PET-OMat-S (machine-learned potential) gives BaSrPdAg in Amm2, orthorhombic (-2% (001) biaxial strain) (remark: without LO-TO splitting) a highest optical phonon frequency at Γ of 118 cm^-1.
r²SCAN+D3(BJ) predicts that Ca3GaN in Pm-3m has a V/N of 23 Å3/atom.
In the lab, unstrained CoSi (P213) shows a highest zone-centre phonon of 420 cm⁻¹ (single crystal, infrared reflectivity). HSE06 hybrid DFT gives cobalt monosilicide in Pnma, orthorhombic (+0.5% uniaxial strain parallel to [010]) (remark: without LO-TO splitting) a highest optical phonon frequency at Γ of 463 cm^-1.
r2SCAN meta-GGA gives Al3NPAs in P3m1 (-1% uniaxial strain along [1-100]) a lowest zone-centre optic mode frequency (negative when imaginary) of 53.42 cm^-1.
GGA-PBEsol predicts that ordered Ga0.5Al0.5N in P4/nmm, tetragonal (+1.6% (001) biaxial strain) has a ΔE vs. the undeformed cell of 5.296 meV per atom and a mean in-plane stress (negative in compression) of 6.148 GPa.
PET-OMat-S (machine-learned potential) predicts that Sc3In2Al2N7 in R-3m, rhombohedral (+1% (0001) biaxial strain) has a V/N of 11 Å3/atom.
Experimentally, unstrained Ti (P63/mmc) has a band gap of 0 eV (a metal, no gap). r2SCAN meta-GGA gives α-Ti in P63/mmc (+3% shear strain between [11-20] and [1-100]) a computed band-gap energy of 0.0 eV.
MEAM (force field) predicts that wurtzite aluminum nitride (-0.8% (11-20) biaxial strain) has a ΔE vs. the undeformed cell of 1.104 meV per atom and a mean in-plane stress (negative in compression) of -1.766 GPa.
r²SCAN+SOC gives ordered ZnS0.25Te0.75 in R3m, rhombohedral (remark: doubtful: it includes the strain energy of another functional's geometry) an E_f of -0.6 eV per atom.
r²SCAN+D3(BJ) predicts that Cu2GaAlSe4 in I-4, tetragonal has a V/N of 21 Å3/atom.
MACE-MPA-0+D3(BJ) (machine-learned potential) predicts that Ba2GaO3Br in P4/nmm, tetragonal has an isotropic shear modulus μ (Hill approximation) of 27.96 GPa, an E_Hill of 69.18 GPa, a stiffness matrix element C11 of 102.0 GPa, a stiffness matrix element C12 of 61.28 GPa, a stiffness matrix element C13 of 26.81 GPa and a stiffness matrix element C33 of 37.11 GPa.
HSE06 hybrid DFT predicts that CrCu3 in Fm-3m (remark: not the ground state) has a lowest zone-centre optic mode frequency (negative when imaginary) of 144.6 cm^-1.
DD-RSH-CAM predicts that CdZn5Se2Te4 in P3m1, trigonal has a computed smallest direct gap of 1.966 eV.
r²SCAN+D3(BJ)-ATM predicts that YScGa2N4 in P4mm (remark: doubtful) has a reciprocal of the direction-averaged inverse hole effective mass of 0.429 m_0.
vdW-DF gives Al2CO in R-3m a bulk modulus K of 171 GPa.
RPA@r²SCAN gives CVMo in P2/m, monoclinic a mixing energy relative to CV2 and CMo2 in the P-3m1 structure of -25.59 meV per atom.
r2SCAN meta-GGA gives ZnIn4P4S in R3m, rhombohedral a CBM effective mass of 0.10 m_0.
DFT-LDA gives Ba2GaTaO6 in Fm-3m (remark: doubtful) a CBM effective mass of 1.17 m_0.
HSE06 hybrid DFT predicts that AgAlSe2O8 in C2/m, monoclinic has a computed smallest direct gap of 3.955 eV.
GGA-PBEsol gives Mg2Pb3 in R-3m, rhombohedral (under +1.2% shear between [0001] and [11-20]) a density of electronic states g(E) within roughly 0.2 eV on either side of the Fermi level of 0.503 states/eV per atom, a ΔE vs. the undeformed cell of -0.076 meV per atom and a tangential stress of -0.024 GPa.
BLYP gives wurtzite magnesium selenide in P6_3mc, hexagonal (-1.5% (10-10) biaxial strain) (remark: without LO-TO splitting) a highest optical phonon frequency at Γ of 290 cm^-1.
PET-OMAD-S (machine-learned potential) gives ordered CdS0.25Se0.75 in Pmn2_1, orthorhombic (at 1.5 GPa) (remark: without LO-TO splitting) a highest optical phonon frequency at Γ of 279 cm^-1.
r2SCAN meta-GGA gives Ca4MgAg in P4/mmm a (ρλ)_c of 16.38 10⁻¹⁶ Ω m².
rVV10 gives GeAlSbSe in P3m1, trigonal a reciprocal of the direction-averaged inverse hole effective mass of 0.218 m_0, an isotropic shear modulus μ (Hill approximation) of 16.70 GPa, an E_Hill of 42.22 GPa, a stiffness matrix element C11 of 82.89 GPa and a stiffness matrix element C12 of 20.70 GPa.